Compound & Space group & Case & Theory & Remark & Calculated bandgap [eV] & measured \\
\hline
hexagonal CuSnP & P$\bar{6}$2m, hexagonal & - & TM & - & 0.00 & - \\
Co2NiAl & P4/mmm & at 6 GPa & HSE06 & - & 0.00 & - \\
Y2PS & C2/m & - & optB88-vdW & - & 0.00 & - \\
Al2B3P5 & Imm2 & - & HSEsol & - & 0.82 & - \\
cubic AlRhTiMg & F$\bar{4}$3m, cubic & - & HSE06 & - & 1.12 & - \\
hexagonal Cr$_3$Ta$_4$ & P6/mmm, hexagonal & - & HSE06 & - & 0.00 & - \\
triclinic ordered PdAl$_{0.5}$Ga$_{0.5}$Te$_4$ & P$\bar{1}$, triclinic & - & SG4 & - & 0.00 & - \\
cubic HfSr$_6$O$_8$ & Fm$\bar{3}$m, cubic & - & GW (G0W0 from r2SCAN) & - & 5.32 & - \\
Ag2CdSnSeS3 & Pm & - & HSE06 & doubtful: this method may have relaxed the cell to another structure than the given one & 0.38 & - \\
2H-GaP & - & -0.75% biaxial strain parallel to (10$\bar{1}$0) & HSE06 & - & 2.10 & GaP (P63mc): band gap = 2.19 eV (nanostructure, film, 10 K, photoluminescence excitation) \\
tetragonal CdCu$_2$GeTe$_4$ & I$\bar{4}$2m, tetragonal & - & HSE06 & - & 0.75 & - \\
tetragonal NiPt$_2$Ti & I$\bar{4}$m2, tetragonal & - & PBEsol & - & 0.00 & - \\